formula & space group & system & functional & result & experimental value \\
\hline
MnCd3 & P4/mmm & - & DFT (PBE) & lattice parameter a 4.440 Å; unit-cell edge length c 4.030 Å; density 8.197 g/cm3; mean nearest-neighbor separation 2.998 Å; distance from manganese to the closest atom in its first coordination shell 2.998 Å; distance from manganese to the furthest atom in its first coordination sphere 3.139 Å & - \\
Hg4MnB2O6 & Pnnm & - & PBE+U & lattice parameter a 10.94 Å; unit-cell edge length b 11.70 Å; unit-cell edge length c 3.285 Å & - \\
Pd3Cu3Ge2 & R-3m & external pressure of 4 GPa & DFT (PBE) & lattice parameter a 4.227 Å; unit-cell edge length c 21.35 Å; density 9.878 g/cm3; mean nearest-neighbor separation 2.570 Å & - \\
Al2NP & P3m1 & - & DFT (PBE) & lattice parameter a 3.505 Å; unit-cell edge length c 11.50 Å; density 2.686 g/cm3; mean nearest-neighbor separation 2.056 Å; distance from nitrogen to the closest atom in its first coordination shell 1.884 Å; distance from nitrogen to the furthest atom in its first coordination sphere 2.078 Å & - \\
Ga2AlSb3 & Imm2 & external pressure of 4.5 GPa & DFT (PBE) & lattice parameter a 4.297 Å; unit-cell edge length b 12.85 Å; unit-cell edge length c 6.035 Å; density 5.299 g/cm3; mean nearest-neighbor separation 2.619 Å; distance from gallium to the closest atom in its first coordination shell 2.617 Å & - \\
Sc3BiO6 & R3 & +1% [0001] uniaxial strain & DFT (PBEsol) & lattice parameter a 5.486 Å; unit-cell edge length c 14.50 Å; density 5.800 g/cm3; mean nearest-neighbor separation 2.092 Å; distance from scandium to the closest atom in its first coordination shell 2.038 Å; distance from scandium to the furthest atom in its first coordination sphere 2.203 Å & - \\
TbNiBi2 & P6/mmm & - & DFT (PBE) & lattice parameter a 12.89 Å; unit-cell edge length c 4.237 Å & - \\
HfTaSe2Te2 & - & nanosheet & DFT (PBEsol) & lattice parameter a 3.652 Å; unit-cell edge length b 6.339 Å; mean nearest-neighbor separation 2.668 Å; separation of the outermost nuclei along the surface normal 3.442 Å; distance from selenium to the closest atom in its first coordination shell 2.595 Å; distance from selenium to the furthest atom in its first coordination sphere 2.632 Å & - \\
Pt3NiAl4 & R3 & +1.2% biaxial strain parallel to (0001) & DFT (PBEsol) & lattice parameter a 6.888 Å; unit-cell edge length c 8.225 Å; density 11.08 g/cm3; mean nearest-neighbor separation 2.514 Å; distance from platinum to the closest atom in its first coordination shell 2.526 Å; distance from platinum to the furthest atom in its first coordination sphere 3.069 Å & - \\
SnSi5 & Imm2 & external pressure of 1.5 GPa & DFT (PBEsol) & lattice parameter a 3.941 Å; unit-cell edge length b 11.82 Å; unit-cell edge length c 5.593 Å; density 3.302 g/cm3; mean nearest-neighbor separation 2.372 Å; distance from tin to the closest atom in its first coordination shell 2.535 Å & - \\
Zr3Se2S4 & P-1 & - & r2SCAN+D3(BJ) & lattice parameter a 6.420 Å; unit-cell edge length b 6.420 Å; unit-cell edge length c 7.011 Å; density 4.347 g/cm3; mean nearest-neighbor separation 2.588 Å; distance from selenium to the closest atom in its first coordination shell 2.687 Å & - \\
Y2PCl3 & P4/mmm & +2% [110] uniaxial strain & DFT (PBEsol) & lattice parameter a 5.504 Å; unit-cell edge length c 5.228 Å; density 3.306 g/cm3; mean nearest-neighbor separation 2.660 Å; distance from yttrium to the closest atom in its first coordination shell 2.614 Å; distance from yttrium to the furthest atom in its first coordination sphere 2.752 Å & - \\
YFe4Ge2 & Pnnm & - & DFT (PBE) & lattice parameter a 6.631 Å; unit-cell edge length b 7.672 Å; unit-cell edge length c 4.081 Å & a = 7.203 Å (polycrystal, 1.5 K, neutron powder diffraction, on the paper's own axes) \\
La2Ni3Si6 & Cmcm & - & DFT (PBE) & lattice parameter a 5.525 Å; unit-cell edge length b 25.25 Å; unit-cell edge length c 5.509 Å & - \\
In2GaAlO6 & R3 & -0.75% uniaxial strain along [1-100] & DFT (PBEsol) & lattice parameter a 5.184 Å; unit-cell edge length c 13.62 Å; density 6.604 g/cm3; mean nearest-neighbor separation 1.954 Å; distance from gallium to the closest atom in its first coordination shell 1.941 Å; distance from gallium to the furthest atom in its first coordination sphere 2.103 Å & - \\
Ge3Si2C & Imm2 & external pressure of 10 GPa & DFT (PBEsol) & lattice parameter a 3.510 Å; unit-cell edge length b 3.603 Å; unit-cell edge length c 15.36 Å; density 4.891 g/cm3; mean nearest-neighbor separation 2.139 Å; distance from silicon to the closest atom in its first coordination shell 1.973 Å & - \\